Within PET-OMat-S (machine-learned potential), CoPdB (Fmmm) is found to have an E_form of -0.01 eV per atom.
1T-SnS2 (-1.2% biaxial strain parallel to (0001)) was studied in PBE+D3(BJ), where its length of lattice vector a equals 3.623 angstrom, its c lattice constant equals 5.858 angstrom, its D_calc equals 4.558 g/cm³, its ⟨dNN⟩ equals 2.570 angstrom, its shortest S–neighbor distance in the first coordination shell equals 2.570 angstrom and its longest S bond length in the first coordination shell equals 2.570 angstrom. Measurements on unstrained SnS2 (1T layered, P-3m1) find a = 3.65, c = 5.9 Å. Measurements on unstrained SnS2 (hexagonal, P-3m1) find a density of 4.5 g/cm³.